We ran GGA-PBE on indium antimonide-I (uniaxial [001] strain of +1%) (remark: without LO-TO splitting) and found that its maximum zone-center phonon frequency (no LO-TO splitting) is 166 1/cm. When unstrained InSb (zinc blende, F-43m) is measured, the highest zone-centre phonon is 180 cm⁻¹ (Raman spectroscopy).
We ran PBE+D2 on AgLi₇O₄ (space group P4̄3m) (using the NaLi₇O₄ cell parameters) and found that its hole conductivity effective mass (directional harmonic mean) is 1.737 mₑ.
We ran EAM (force field) on AgAlCo (space group P3m1) (+0.8% biaxial strain parallel to (0001)) and found that its strain energy is 1.363 meV/atom and its average of the two in-plane principal stresses (tension taken as positive) is 1.800 GPa.
When AlBP2 (space group C2/m) is calculated with rev-vdW-DF2, the cell volume per atom is 15.8 Å^3/atom.